Calculated properties

At the PBE+D3(BJ) level, a Sb-for-Te substitution in platinum telluride (PtTe) [R3̄m] (12.5% Sb) shows a lattice parameter along the a axis of 3.962 Å, a lattice constant c of 19.65 Å, an avg. dopant–NN distance (3 neighbors) of 2.609 Å and a ΔV_atom/V_atom of -0.200 %.
At the PBEsol level, a C-for-N substitution (site 8 of 8) in SnGeSiN₄ [Pm] (6.25% C) shows a lattice parameter along the a axis of 8.040 Å, a length of lattice vector b of 3.146 Å, a lattice constant c of 8.120 Å, an avg. dopant–NN distance (3 neighbors) of 1.913 Å and a ΔV_atom/V_atom of 1.381 %.
At the PBEsol level, spinel Sc₂ZnO₄ shows a lattice parameter along the a axis of 8.711 Å, a calculated density of 4.408 g/cm3, a mean nearest-neighbour (NN) spacing of 2.043 Å and an average bond length from Zn to its 4 closest atoms of 2.018 Å.
At the PBE level, a B-for-Si substitution (site 5 of 5) in Sn₂GeSi₅ [R3m] (1 in 20) shows a lattice parameter along the a axis of 4.033 Å, a lattice constant c of 40.34 Å, an avg. dopant–NN distance (4 neighbors) of 2.231 Å and a ΔV_atom/V_atom of -2.973 %.
At the r2SCAN level, Ta3WMo2 [Amm2] shows a lattice parameter along the a axis of 4.632 Å, a length of lattice vector b of 3.211 Å, a lattice constant c of 13.52 Å, a calculated density of 15.17 g/cm3, a mean nearest-neighbour (NN) spacing of 2.724 Å and a shortest interatomic distance of 2.700 Å.
At the PBE+D3(BJ) level, Sn3S2Se3Te [Cm] shows a lattice parameter along the a axis of 13.89 Å, a length of lattice vector b of 3.835 Å, a lattice constant c of 8.966 Å, a calculated density of 5.622 g/cm3, a mean nearest-neighbour (NN) spacing of 2.676 Å and a conventional unit-cell parameter β of 103.9 deg.
In the lab, NiWO4 (P2/c) shows a = 4.6, b = 5.666, c = 4.912 Å (powder X-ray diffraction, on the paper's own axes). At the LDA level, wolframite-type nickel(II) tungstate shows a lattice parameter along the a axis of 4.454 Å, a length of lattice vector b of 5.554 Å, a calculated density of 8.505 g/cm3 and a conventional unit-cell parameter β of 90.28 deg.
According to PBEsol, a Ni-for-Fe substitution (6-fold site) in iron cobalt oxide (Fe₃Co₃O₈) [R3̄m] (1 in 6) (remark: doubtful) has a lattice parameter along the a axis of 5.689 Å, a lattice constant c of 13.95 Å, an avg. dopant–NN distance (6 neighbors) of 1.976 Å and a ΔV_atom/V_atom of 0.249 %.
Measurements on Ni (P63/mmc) find a = 2.495, c = 4.048 Å (hcp, 298 K). Measurements on Ni (cubic, Fm-3m) find a density of 8.9 g/cm³ (293 K). According to PBE, hcp Ni [P63/mmc] has a lattice parameter along the a axis of 2.481 Å, a lattice constant c of 4.089 Å, a calculated density of 8.943 g/cm3, a mean nearest-neighbour (NN) spacing of 2.481 Å and a shortest interatomic distance of 2.481 Å.
Measurements on SiO2 (P41212) find a = 4.97, c = 6.92 Å (α cristobalite). According to PBE, α-cristobalite SiO2 [P41212] has a lattice parameter along the a axis of 5.074 Å and a lattice constant c of 7.074 Å.
According to PBE+D3(BJ), NbOBrI [C2] has a lattice parameter along the a axis of 14.31 Å, a length of lattice vector b of 3.885 Å, a lattice constant c of 7.322 Å, a calculated density of 5.331 g/cm3, a mean nearest-neighbour (NN) spacing of 2.289 Å and a conventional unit-cell parameter β of 104.8 deg.
According to PBEsol, GeSi₃ [P3m1] has a lattice parameter along the a axis of 3.861 Å and a lattice constant c of 19.16 Å.
At the r2SCAN level, cadmium zinc oxide (CdZnO₂) [P3m1] shows a lattice parameter along the a axis of 3.396 Å and a lattice constant c of 11.27 Å.
According to PBEsol, Fe2Co [Fmmm] has a lattice parameter along the a axis of 2.789 Å, a length of lattice vector b of 3.967 Å, a lattice constant c of 11.87 Å, a calculated density of 8.627 g/cm3, a mean nearest-neighbour (NN) spacing of 2.413 Å and a shortest interatomic distance of 2.413 Å.
According to PBEsol, indium gallium nitride (InGa₃N₄) [P3m1] has a lattice parameter along the a axis of 3.263 Å and a lattice constant c of 10.71 Å.
At the PBEsol level, a Zn-for-Si substitution in lanthanum copper silicide (LaCuSi) [P6₃/mmc] (1 in 8) shows a lattice parameter along the a axis of 4.190 Å, a lattice constant c of 8.224 Å, an avg. dopant–NN distance (3 neighbors) of 2.522 Å and a ΔV_atom/V_atom of 0.581 %.
According to r2SCAN, an In-for-Ga substitution (4-fold site) in inverse spinel magnesium gallate [Imma] (1 in 16) has a lattice parameter along the a axis of 5.846 Å, a length of lattice vector b of 5.925 Å, a lattice constant c of 8.282 Å, an avg. dopant–NN distance (4 neighbors) of 2.040 Å and a ΔV_atom/V_atom of 1.506 %.
Experimentally, Cs2CdCl4 (I4/mmm) has a = 5.26, c = 16.88 Å (diffraction). At the PBE level, Ruddlesden–Popper cesium tetrachlorocadmate shows a lattice parameter along the a axis of 5.368 Å, a lattice constant c of 17.08 Å, a calculated density of 3.509 g/cm3, a mean nearest-neighbour (NN) spacing of 2.891 Å and a shortest interatomic distance of 2.611 Å.
Experimentally, NaH (Fm-3m) has a = 4.883 Å (298 K, synchrotron powder diffraction). According to r2SCAN, NaH [Fm-3m] has a lattice parameter along the a axis of 4.786 Å.
According to r2SCAN, aluminum indium nitride (AlInN₂) [R3m] has a lattice parameter along the a axis of 3.301 Å and a lattice constant c of 16.42 Å.
At the PBEsol level, a Bi-for-Ge substitution (next to 3 Ge and 1 Sn) in SnGeSi [P3m1] (1 in 8) shows a lattice parameter along the a axis of 4.221 Å, a lattice constant c of 10.27 Å, an avg. dopant–NN distance (4 neighbors) of 2.809 Å and a ΔV_atom/V_atom of 3.066 %.
As measured, unstrained ZnSiAs2 (chalcopyrite, I-42d) has a = 5.611 Å (298 K). At the PBEsol level, chalcopyrite zinc silicon arsenide (under -1% of biaxial strain in the (001) plane (on the ordered crystal's own axes)) shows a lattice parameter along the a axis of 5.538 Å and a lattice constant c of 11.04 Å.
According to PBEsol, a Ge-for-N substitution in scandium indium nitride (ScInN₂) [R3̄m] (1 in 14) has a lattice parameter along the a axis of 3.327 Å, a lattice constant c of 15.77 Å, an avg. dopant–NN distance (6 neighbors) of 2.534 Å and a ΔV_atom/V_atom of 6.006 %.
According to PBE, Ta2V3Si [P63/mmc] has a lattice parameter along the a axis of 4.950 Å, a lattice constant c of 8.382 Å, a calculated density of 10.14 g/cm3, a mean nearest-neighbour (NN) spacing of 2.602 Å and a shortest interatomic distance of 2.415 Å.